First-principles data

According to our DFT code (PBEsol), HfO2: monoclinic HfO2 with 2 N and 1 O added, structure 13e186 has an energy relative to the initial configuration of 0.32 eV.

According to r2SCAN, YSnF7 (space group Imm2) has a computed direct gap Eg^dir of 5.72 eV.

According to our DFT code (PBE), the cation-first junction between MgZnSeTe and underlying Ga3InPAs3 held at +0% strain (remark: positive if it keeps its carrier in the second material) has a VBM offset of 0.766 eV and a conduction band offset (CBO) of 0.0665 eV.

At the r2SCAN+rVV10 level, RbLi2Sb (space group Fm-3m) shows a magnetic moment of 0.0 μB per atom.

At the r2SCAN level, AcPdP (space group I41md) shows a formation energy from the elements of -1.4 eV per atom.

At the PBE level, a (010)-oriented surface of Ba3Al2Si2 (space group Immm) shows an electron work function of 1.8 eV.

According to VASP (PBE+U), C–Ge in Ga30In6N36 has a defect level (VBM = 0) of 0.3574 eV, a common logarithm of the hole capture coefficient Ch of -6.56 cm³/s, a temperature position of the DLTS peak of 170 K and an energy of the luminescence band of 1.95 eV.

At the r2SCAN+rVV10 level, HfAs (space group P-6m2) shows a magnetic moment of 0.4 μB per atom.

At the r2SCAN level, Be4P6N12Te (space group I-43m) shows a computed bandgap of 4.3 eV.

At the PBE level, Y3Pb (space group Pm-3m) shows a volume per atom of 29 Å³/atom.

At the PBE level, the (10-12) surface of BaAuSb (space group P63/mmc) shows an electron work function of 3.4 eV.

According to PBEsol, Pt on GaAs(110) has an ideal work of separation of 4.80 J/m^2 and a Fermi-level pinning factor S of 0.10.

Experimentally, MgI2 (P-3m1) has a volume of 34.18 Å³/atom (150 K, diffraction). At the r2SCAN+rVV10 level, CdI2-type magnesium diiodide shows a volume per atom of 34 Å³/atom.

According to r2SCAN+rVV10, LaH2 (lanthanum dihydride) (space group P-3m1) has a max. atomic moment of 0.10 μB, a magnetization of 0.12 T, a magnitude of the spin polarization at the Fermi level of 2 % and an E(lowest non-FM order) − E(FM) of 15 meV per magnetic atom.

At the r2SCAN level, LaInI (space group R-3m) shows a mass per unit volume of 5.54 g cm⁻³, a ΔE vs. competing phases of -49 meV/atom and a cohesive energy of 3.75 eV per atom.

At the r2SCAN level, a (103)-oriented surface of C11b Ti2Pd shows a specific surface energy of 1.9 J/m^2.

At the VASP (PBE-D3) level, BPO4 (zeolite framework type AFI, T = 420 K, P = 7 bar) (CF4/N2 mixture with 10% CF4, desorption pressure 0.02 bar) shows a working capacity of 0.138 mmol/g and a share released of 94.0 %.

According to r2SCAN, La3Rh4Cu4 (space group Immm) has a magnetic moment of 0.0 μB per atom.

At the a hybrid's calculation of manganese's light (HSE06 ΔSCF on r2SCAN+U's structure, scaled to measurement) level, Ruddlesden-Popper Ca3Ti2O7 shows an E(²E) of Mn⁴⁺ of 1.76 eV.

At the an optimally tuned hybrid (PBE-based, with a spin-orbit correction) level, Rb2SiS3 (space group C2/m) shows a computed smallest vertical gap minus fundamental gap at the optimally tuned hybrid level of 0.09 eV.

According to PBEsol, C-face 3C-SiC(111) with 1/3 ML each of CN, F and P under +2% strain has an E_graft of 0.452 eV per site.

According to r2SCAN+rVV10, TiPd (space group P4/mmm) has a mass per unit volume of 8.39 g cm⁻³, a ΔE vs. competing phases of 7 meV/atom, a cohesive energy of 5.23 eV per atom and a DOS at EF of 0.78 per eV per atom.

At the r2SCAN level, SrLaAl4 (space group Pmma) shows a volume per atom of 25 Å³/atom.

At the DFT code (LDA, rigid bands) level, Br|Si2Ge2|CN with 6×10¹² electrons per cm² shows a Stark contribution to the band-gap shift of -122 meV.